Computed values

| formula | space group | case | theory | remark | result | measured |
|---|---|---|---|---|---|---|
| Mn$_{3}$Al$_{2}$B$_{2}$ | Cmmm, orthorhombic | - | DFT (PBEsol) | - | lattice parameter a 2.855 Å; unit cell dimension b 17.11 Å; c-axis length 2.815 Å | - |
| Hf$_{4}$Co$_{7}$Ge$_{6}$ | Im$\bar{3}$m, cubic | Ni incorporated on the Co sublattice (6-fold site), 7.14% Ni substitution | r2SCAN meta-GGA | - | DOS within ~0.4 eV of E$_{F}$ 0.512 states/eV per atom | - |
| V5CoPt4 | P4/mmm | (110) surface, 7.5 Å film | r2SCAN+rVV10 | - | DOS within ~0.2 eV of E$_{F}$ 1.175 states/eV per atom | - |
| Li$_{8}$TeSe$_{3}$O$_{16}$ | P2, monoclinic | neutral Li vacancy (site 2 of 5), simulation box of 28 atoms | mTASK | doubtful | calculated width of the largest electronic gap close to E$_{F}$ 2.373 eV | - |
| La$_{2}$Pd$_{6}$Sn | P$\bar{3}$m1, trigonal | - | DFT (PBEsol) | - | calculated band-gap energy 0.0 eV | - |
| RuWO5 | Amm2 | N substituting for O (next to 1 Ru and 2 W), under -0.75% of biaxial strain in the (100) plane (on the ordered crystal's own axes), 20% N | OFR2 | - | DOS within ~0.4 eV of E$_{F}$ 0.452 states/eV per atom | - |
| SrCa2Cu2 | P4/mbm | Y substituting for Sr, 1 in 6 | r2SCAN+SOC | - | DOS within ~0.4 eV of E$_{F}$ 0.675 states/eV per atom | - |
| TiMoC$_{2}$ | R$\bar{3}$m, rhombohedral | (10$\bar{1}$0) face, 3.5 Å thin film | BEEF-vdW | - | DOS within ~0.2 eV of E$_{F}$ 0.639 states/eV per atom | - |
| K2OsO2Cl4 | I4/mmm | (101) surface, 21.7 Å film | r2SCAN meta-GGA | - | E$_{vac}$ − E$_{CBM}$ 4.4 eV | - |
| In$_{3}$Ga$_{5}$N$_{8}$ | Cm, monoclinic | - | HSE06 hybrid DFT | - | calculated width of the largest electronic gap close to E$_{F}$ 1.942 eV; calculated HOMO-LUMO energy gap ΔE$_{HL}$ 1.942 eV | - |
| ScBr3 | R-3 | sheet, 1 layer | r2SCAN+D3(BJ) | - | calculated direct band gap 3.533 eV | bulk ScBr3 (R-3): optical gap = 3.5 eV (p to d band edge, approximate, optical absorption) |
| Ta$_{3}$W$_{2}$Mo | P2/m, monoclinic | (100) face, 11.2 Å thin film | HSE06 hybrid DFT | - | electron work function 3.8 eV | - |
| SrH$_{2}$PbO$_{2}$Br$_{2}$ | Cm, monoclinic | (010) face, 6.0 Å thin film | TM | - | E$_{vac}$ − E$_{CBM}$ 2.0 eV | - |
| Mg$_{2}$Ga | P$\bar{6}$2m, hexagonal | Al incorporated on the Mg sublattice (next to 6 Ga and 6 Mg), 1/24 substitution | PET-OMAD-S (machine-learned potential) | - | substitution energy E$_{sub}$ 0.2 eV | - |
| CsSrTeF | P4/nmm, tetragonal | - | r2SCAN meta-GGA | - | ΔE$_{f}$ -2.3 eV atom⁻¹ | - |
| CaNi$_{2}$ | P6$_{3}$/mmc, hexagonal | (10$\bar{1}$0) face, 4.3 Å thin film | HSE03 | - | calculated band-gap energy 0.0 eV | bulk CaNi2 (Fd-3m): band gap = 0 eV (a metal, no gap) |
| Zr$_{2}$Ru$_{3}$In | P4/mmm, tetragonal | neutral interstitial C, 24-atom cell, μ$_{i}$ = μ$_{i}$(pure element) | PET-OMAD-S (machine-learned potential) | - | defect formation enthalpy ΔH$_{f}$ 1.1 eV | - |
| Nb13Au3 | Pmmm | - | optPBE-vdW | - | DOS within ~0.4 eV of E$_{F}$ 1.099 states/eV per atom | - |
| U$_{2}$Ni$_{2}$In | P4/mbm, tetragonal | - | HSE06 hybrid DFT | - | DOS within ~0.4 eV of E$_{F}$ 0.528 states/eV per atom; maximum atom-resolved spin moment 1.914 μB | - |
| UPt$_{3}$ | P6$_{3}$/mmc, hexagonal | - | rVV10 | - | net magnetic moment μ 0.4 μB per atom | - |
| L12 TaRh$_{3}$ | Pm$\bar{3}$m, cubic | (111) face, 17.8 Å thin film | N12-SX | doubtful: it includes the strain energy of another functional's geometry | surface formation energy 3.0 J m⁻² | - |
| Al3P2Sb | P3m1 | Si substituting for P (site 1 of 2), 1 in 18 | r2SCAN meta-GGA | doubtful | substitution energy E$_{sub}$ 1.7 eV | - |
| SrPd$_{2}$P$_{4}$ | I4/mmm, tetragonal | (100) face, 6.9 Å thin film | DFT (PBEsol) | - | electron work function 4.3 eV | - |
| VCr$_{4}$Al | F$\bar{4}$3m, cubic | Mn incorporated on the Cr sublattice, 1/16 substitution | DFT (PBEsol) | - | substitution energy E$_{sub}$ -0.4 eV | - |
| Pd$_{2}$AgCu$_{9}$Sn$_{4}$ | Pm, monoclinic | Au incorporated on the Cu sublattice (site 3 of 9), 1/18 substitution | r2SCAN meta-GGA | - | lattice parameter a 4.767 Å; unit cell dimension b 4.409 Å; c-axis length 11.45 Å; average distance from the impurity site to the 12 nearest atoms 2.816 Å; ΔV$_{atom}$/V$_{atom}$ 1.592 % | - |
| Fe$_{2}$Ge | - | (10$\bar{1}$0) surface slab, ≈11 Å thick, Fe → Pt substitution at the outermost Fe sites | SCAN+rVV10 | - | DOS within ~0.2 eV of E$_{F}$ 0.579 states/eV per atom; spin polarisation near the Fermi level -45.94 %; maximum atom-resolved spin moment 2.886 μB | - |
| Mg$_{2}$AgGaSe$_{2}$S$_{2}$ | Fmm2, orthorhombic | - | r2SCAN+rVV10 | - | volume per atom 23 Å³/atom | - |
| RuTlF6 | R-3m | (11-20) surface, 11.6 Å film | HISS | - | maximum atom-resolved spin moment 1.976 μB | - |
| Ir$_{2}$AuZn$_{3}$ | P4/mmm, tetragonal | (110) face, 6.5 Å thin film | r2SCAN meta-GGA | - | surface formation energy 1.6 J m⁻² | - |
| CuAl4 | R-3m | (10-11) surface, 12.1 Å film | r2SCAN meta-GGA | - | nearest-neighbor distance averaged over all atoms 2.606 Å; distance between the top and bottom atomic planes of the slab 11.21 Å; minimum distance between any two atoms 2.491 Å | - |
| Li$_{3}$PS$_{4}$ | Pmn2$_{1}$, orthorhombic | N incorporated on the S sublattice (site 2 of 3), 1/16 substitution | evGW@r2SCAN | - | calculated HOMO-LUMO energy gap ΔE$_{HL}$ 2.877 eV | - |
| MgZnSSe | Cm, monoclinic | Cu incorporated on the Zn sublattice (site 1 of 3), 1/9 substitution | r2SCAN+rVV10 | - | cell spin magnetic moment 1 μB; maximum atom-resolved spin moment 0.353 μB | - |